First-principles data

[r²SCAN] NiSr2As2 in C2/m: bulk modulus = 57 GPa
[r²SCAN] MnSi4P4 in P1: bulk modulus = 112 GPa
[r²SCAN+rVV10] RbCl in Pm-3m: bulk modulus = 23 GPa [measured: bulk modulus 18.2 GPa (CsCl structure, high-pressure phase, equation-of-state fit extrapolated to zero pressure, high-pressure X-ray diffraction)]
[r²SCAN+rVV10] Sn3HgSbP in P21/m: bulk modulus = 38 GPa
[r²SCAN+U] Mn2Fe3W(PO4)6 in R3: bulk modulus = 139 GPa
[r²SCAN] In9Ni2Sr in P6/mmm: bulk modulus = 58 GPa
[r²SCAN] Ni3CaP2 in C2/m: bulk modulus = 132 GPa
[r²SCAN] Y3Ru2Ga4 in C2/m: bulk modulus = 94 GPa
[r²SCAN] Ga3Ir4MgLa2 in P-4m2: bulk modulus = 132 GPa
[r²SCAN+rVV10] LaAs2 in P21/c: bulk modulus = 68 GPa
[r²SCAN] SnScAuS3 in Pnma: bulk modulus = 53 GPa
[r²SCAN] Pt3PdLaB in P6/mmm: bulk modulus = 175 GPa
[r²SCAN] Ga3PtCa4 in Pmm2: bulk modulus = 43 GPa
[r²SCAN] SnZn2Rh4Hf in P4/mmm: bulk modulus = 196 GPa
[r²SCAN+rVV10] hexagonal CdSe: bulk modulus = 54 GPa [measured: bulk modulus 53 GPa (wurtzite)]
[r²SCAN] Pt2InSi2 in C2/m: bulk modulus = 148 GPa
[r²SCAN] MoV8Hf3 in P3m1: bulk modulus = 170 GPa
[r²SCAN] AlCr4W in F-43m: bulk modulus = 251 GPa
[r²SCAN+rVV10] Y4TeS2 in R-3m: bulk modulus = 74 GPa
[r²SCAN+U] MnMgNa2O4 in P2/m: bulk modulus = 123 GPa
[r²SCAN] IrGe2 in I4/mcm: bulk modulus = 173 GPa
[r²SCAN] Ga9Tl3O2S13 in P-6: bulk modulus = 38 GPa
[r²SCAN] K2Ac2Ti3O10 in I4/mmm: bulk modulus = 115 GPa
[r²SCAN+rVV10] La3CaAs4 in Pm-3m: bulk modulus = 65 GPa